crystal & symmetry & system & theory & remark & result & observed \\
\hline
Sr₂Si₅N₈ & Pmn2₁ & - & SCAN & - & mean atomic volume 12.1 Å3/atom & - \\
cesium gadolinium zinc telluride CsGdZnTe₃ & Cmcm & - & rev-vdW-DF2 & - & formation energy -1.12 eV atom⁻¹ & - \\
spinel LiTi₂O₄ & - & - & DFT (LDA) & without LO-TO splitting & ω_max(Γ) 640 cm^-1 & LiTi2O4 (Fd-3m): highest zone-centre phonon 625.4 cm⁻¹ (film, 294 K, polarised Raman scattering) \\
Tb₄GaSbS₉ & Aea2 & on the r2SCAN structure & an optimally tuned hybrid & 4f levels left out & computed min. direct gap 3.51 eV & band gap 2.44 eV (orthorhombic) \\
cubic ScF₃ & - & - & BEEF-vdW & - & formation energy -4.10 eV atom⁻¹ & formation enthalpy -1629 kJ/mol (298.15 K, fluorine calorimetry) \\
beta-NaFeO2-type ZnGeN₂ & - & - & DFT-HSE06 & - & computed energy gap 3.28 eV & band gap 3.3 eV (approximate value) \\
L12 Zr₃Al & - & - & BEEF-vdW & - & net magnetization 0.00 μ_B/atom & - \\
BaTiSi₃O₉ & P6̄c2 & - & rev-vdW-DF2 & - & shear modulus of a randomly oriented polycrystal 57.1 GPa; isotropic Young's modulus 147 GPa; isotropic transverse contraction ratio 0.286; stiffness matrix element C11 184 GPa; stiffness matrix element C12 65.7 GPa; stiffness matrix element C13 80.6 GPa & - \\
FeOCl & Pmmn & - & DFT-HSE06 & - & computed energy gap 3.27 eV & band gap 1.9 eV \\
CsErZnSe3 & Cmcm & - & rVV10 & - & length of lattice vector a 4.169 Å; unit-cell edge length b 15.829 Å; lattice parameter c 10.953 Å & a = 4.117, b = 15.816, c = 10.857 Å (153 K, diffraction, on the paper's own axes) \\
trippkeite CuAs₂O₄ & - & - & vdW-DF3-opt2 & - & Cu spin magnetic moment m_s 0.62 μ_B & - \\
Na3WO4Cl & P4/nmm & - & revTPSS & - & length of lattice vector a 7.563 Å; lattice parameter c 5.381 Å & a = 7.518, c = 5.36 Å (293 K, diffraction) \\
Fe₂SiO₄ & Pnma & - & DFT-HSE06 & in its own antiferromagnetic order & net magnetization 0.00 μ_B/atom & - \\
thallium gallium telluride TlGaTe₂ & I4/mcm & - & r2SCAN+D4 & - & formation energy -0.45 eV atom⁻¹ & - \\
LuFeO₃ orthoferrite & - & - & vdW-DF2 & - & formation energy -2.68 eV atom⁻¹ & - \\
Li₂WO₃(TeO₃) & P2₁/c & - & vdW-DF3-opt2 & - & mean atomic volume 12.1 Å3/atom & volume 12.21 Å³/atom (293 K, diffraction) \\
spinel ZnGa₂O₄ & - & - & vdW-DF3-opt2 & - & formation energy -1.93 eV atom⁻¹ & - \\
alpha-Ge & - & - & DFT-r2SCAN & - & computed energy gap 0.34 eV & - \\
schreibersite (Fe₃P) & - & - & optB88-vdW & - & Fe spin magnetic moment m_s 2.18 μ_B & ordered moment 1.25 μB (for Fe, neutron diffraction) \\
rock-salt CaS & Fm3̄m & - & SCAN & - & mean atomic volume 22.9 Å3/atom & volume 23.03 Å³/atom (diffraction) \\
SbSeI & Pnma & - & PET-OMAD, harmonic, on a structure that the potential relaxed and DFT didn't & without LO-TO splitting & ω_max(Γ) 200 cm^-1 & SbSeI (Pnma): highest zone-centre phonon 206 cm⁻¹ (film, Raman scattering) \\
AsSeI & P2₁/c & - & HSEsol & - & computed energy gap 2.12 eV & - \\
B1 RbBr & - & - & revPBE+D3 & - & length of lattice vector a 6.957 Å & a = 6.86 Å \\
CuHg(SeO₃)₂ & P2₁/c & - & r2SCAN+rVV10 & in its own antiferromagnetic order & net magnetization 0.00 μ_B/atom & - \\